Computed values

formula  symmetry  case  experiment  theory  remark  result
LiC$_2$HO$_2$ (0 1 0) surface  P$\bar{1}$  9.4 Å thick layer  -  DFT-PBEsol  -  calculated smallest direct gap 3.040 eV
Sr$_2$PdGa$_{10}$ (1 0 1) surface  I4/mmm  4.3 Å thick layer  -  hybrid DFT (HSE06)  -  density of states within about 0.2 eV of the Fermi level 0.345 states/eV per atom
NbV2Mo3Si2  C2  -  -  PET-MAD-S 1.6 (machine-learned potential)  -  volume 14.3 Å³/atom
SrMgGe  Pnma  -  a = 7.8, b = 4.56, c = 8.55 Å (on the paper's own axes)  DFT (r2SCAN)  -  lattice constant a 7.841 Å; lattice constant b 4.608 Å; lattice constant c 8.558 Å
SrSn2O3  Cmcm  -  -  vdW-DF2  -  hole mass (harmonic mean over directions) 0.406 m_e
ScNiGa$_4$  P2$_1$/m  cadmium-on-gallium substitution (2-fold site), 1 in every 16 substituted  -  DFT (r2SCAN)  -  density of states within about 0.4 eV of the Fermi level 0.293 states/eV per atom
Co$_3$NiSe$_2$S$_6$  C2/m  -  -  hybrid DFT (HSE06)  -  calculated band gap 0.00 eV
Ti$_2$Ni$_3$Cu$_3$  R32  -  -  MACE-MPA-0 (machine-learned potential)  -  volume 12.6 Å³/atom
Pt$_2$Cu  -  thin film exposing the (001) face, ca. 11 Å thick  -  DFT (LDA)  -  work function 6.08 eV
Mo2Co2Ni3Si8  R3m  As substituting for Si (site 6 of 8), 1 in 24  -  vdW-DF3-opt2  doubtful: it includes the strain energy of another functional's geometry  substitution energy 0.41 eV
PdCu$_2$In  P4/mmm  iron-on-copper substitution, 1 in every 16 substituted  -  hybrid DFT (HSE06)  -  density of states within about 0.4 eV of the Fermi level 0.295 states/eV per atom; spin polarisation near the Fermi level -1.40 %; net spin moment of the cell 3.048 μB; largest spin moment on one atom 3.455 μB
ScZr$_5$N$_6$  C2/m  -  -  HISS  -  calculated band gap 0.00 eV
WRuNi$_2$  I$\bar{4}$m2  -  -  DFT (r2SCAN)  -  density of states within about 0.2 eV of the Fermi level 0.790 states/eV per atom; mean Fermi velocity 3.027 10⁵ m/s
Sc$_2$Ir  Fd$\bar{3}$m  cobalt-on-iridium substitution, 1 in every 8 substituted  -  vdW-DF-cx  -  density of states within about 0.4 eV of the Fermi level 0.831 states/eV per atom
Ga$_7$PAs$_6$  Cm  -  -  DD-PBE0  -  calculated widest gap near the Fermi level 1.214 eV; calculated gap between filled and empty levels 1.214 eV
Ti$_8$C$_2$N$_3$  C2/m  -  -  DFT (r2SCAN)  -  volume 11.8 Å³/atom
Cd$_2$Zn$_2$S$_3$Te  P3m1  phosphorus-on-tellurium substitution (next to 1 Cd and 3 Zn), 1 in every 6 substituted  -  DFT-PBEsol  -  substitution energy 0.55 eV
MgCr$_5$Te$_3$Se$_5$  Cm  -  -  DFT (r2SCAN)  doubtful: the cell and its end members may not have kept one structure  energy of mixing from MgCr5Te8 and MgCr5Se8 in the F-43m structure 9.382 meV/atom
UBi$_2$O$_6$ (11$\bar{2}$0) surface  P$\bar{3}$m1  7.7 Å thick layer  -  hybrid DFT (HSE06)  -  calculated smallest direct gap 3.068 eV
HfCuZn  P31m  cadmium-on-copper substitution (next to 6 Hf and 3 Zn), 1 in every 9 substituted  -  DFT-PBEsol  -  substitution energy 1.02 eV
Ir$_3$PtGe$_4$  Pm  -  -  rev-vdW-DF2  -  density of states within about 0.4 eV of the Fermi level 0.374 states/eV per atom
Cu$_3$Al  P6$_3$/mmc  -  -  DFT (r2SCAN)  -  lattice constant a 5.161 Å; lattice constant c 4.183 Å; density 7.489 g/cm³; mean distance to the nearest neighbour 2.565 Å; mean distance from Al to its 12 nearest neighbours 2.577 Å
Pb3S2I2  C2/m  (001) surface, 16.2 Å film  -  HLE17  -  ionization energy 6.93 eV
NdSBr (0 1 0) surface  P2$_1$/c  7.0 Å thick layer  -  DFT-PBEsol  -  calculated band gap 0.31 eV
Ni2AuIn4  -  (10-11) film, about 7 Å thick (on the ordered crystal's own axes), with Sn for the outermost In  -  DFT-PBEsol  -  mean distance to the nearest neighbour 2.584 Å; height between the outermost atoms 5.730 Å; distance from a replaced site to the nearest atom of the rest of the film 2.514 Å
WPt$_3$ (1 0 0) surface  Pmmn  9.1 Å thick layer  -  DFT (r2SCAN)  -  surface energy 2.08 J/m2
GaAlS$_3$  Pnma  neutral interstitial lithium, 40-atom simulation cell, with respect to the elemental phases  -  optB86b-vdW  doubtful: it includes the strain energy of another functional's geometry  defect formation energy -0.50 eV
V3Nb2Cr2  C2/m  -  -  mBEEF  -  density of states within about 0.4 eV of the Fermi level 1.148 states/eV per atom
Ca4Mg4SiGe3  I4mm  -  -  hybrid DFT (HSE06)  -  volume 23.7 Å³/atom
Ni$_2$CuIn$_2$  P$\bar{3}$m1  manganese-on-copper substitution, 1 in every 6 substituted  -  DFT-PBEsol  -  lattice constant a 4.126 Å; lattice constant c 5.285 Å; mean distance from the doped site to its 6 nearest neighbours 2.485 Å; change in volume per atom 0.377 %
Mg$_2$SiO$_4$  Cmc2$_1$  yttrium-on-magnesium substitution (4-fold site), 1 in every 12 substituted  -  hybrid DFT (HSE06)  doubtful: it includes the strain energy of another functional's geometry  substitution energy 2.12 eV
MnPd$_2$O$_6$  P$\bar{3}$1m  2D form, 2 monolayers  -  rVV10  -  net moment 0.33 μB/atom